{"formula": "barium zirconium oxide (BaZrO₃)", "sg": "I4/mcm, no. 140", "xc": "PBE0@PBE", "theoretical bandgap energy [eV]": 5.7, "experiment": "BaZrO3 (Pm-3m): optical gap 4.76 eV (assuming an indirect gap, at an unstated temperature, from a Tauc plot of transmission, on a single crystal)"}
{"formula": "CsK3Ag4Ti2Te8", "sg": "Amm2", "xc": "HSE", "theoretical bandgap energy [eV]": 1.5}
{"formula": "calcium cadmium tin oxide (CaCdSn₂O₆)", "sg": "R3, no. 146", "xc": "mBJ", "theoretical bandgap energy [eV]": 3.7}
{"formula": "cesium thallium titanium fluoride (CsTlTiF₆)", "sg": "P3m1, no. 156", "xc": "WC", "theoretical bandgap energy [eV]": 4.1}
{"formula": "GaAl2Sb3", "sg": "P3m1", "case": "(11-20) surface, 6.5 Å film", "xc": "r²SCAN", "theoretical bandgap energy [eV]": 0.3}
{"formula": "zirconium oxide (ZrO₂)", "sg": "P4₂/nmc, no. 137", "case": "(100) surface plane, 5.4 Å thin film", "xc": "HSE06@PBE", "theoretical bandgap energy [eV]": 4.4, "experiment": "bulk ZrO2 (tetragonal, P42/nmc): band gap 5.8 eV"}
{"formula": "HfZrO4", "sg": "I41/a", "xc": "GW (G0W0 from PBE)", "theoretical bandgap energy [eV]": 5.9}
{"formula": "beta-MoSi₂(0001) slab", "sg": "P6₂22, no. 180", "case": "8.8 Å thin film", "xc": "rev-vdW-DF2", "theoretical bandgap energy [eV]": 0.0}
{"formula": "PbBr2", "sg": "P63mc", "case": "sheet, 3 layers", "xc": "HSE03", "theoretical bandgap energy [eV]": 3.3, "experiment": "bulk PbBr2 (Pnma): optical gap 3.93 eV (8 K, two-photon excitation spectroscopy)"}
{"formula": "Ga₃Al₂P₄As(010) slab", "sg": "Cm, no. 8", "case": "5.8 Å thin film", "xc": "WC", "theoretical bandgap energy [eV]": 0.3}
{"formula": "magnesium cadmium mercury iodide (Mg₂CdHgI₈)", "sg": "Pm, no. 6", "xc": "LDA (VWN)", "theoretical bandgap energy [eV]": 1.7}
{"formula": "Sc2AlGaO6", "sg": "R3", "xc": "WC", "theoretical bandgap energy [eV]": 4.4}
{"formula": "Sc₂Ge₂S₅", "sg": "P3̄m1, no. 164", "case": "two-dimensional structure, 2-layer slab", "xc": "rev-vdW-DF2", "theoretical bandgap energy [eV]": 1.0}
{"formula": "indium gallium arsenide (In₂GaAs₃)", "sg": "Imm2, no. 44", "case": "(100) surface plane, 4.3 Å thin film", "xc": "GGA-PBEsol", "theoretical bandgap energy [eV]": 1.5}
{"formula": "magnesium zinc aluminum nitride (MgZn₅Al₄N₈)", "sg": "C2, no. 5", "xc": "HSE06@PBE", "theoretical bandgap energy [eV]": 2.6}
{"formula": "β-Si₃N₄(0001) slab", "case": "5.9 Å thin film", "xc": "GLLB-SC", "theoretical bandgap energy [eV]": 4.7, "experiment": "bulk Si3N4 (amorphous): band gap 5.0 eV (approximate value)"}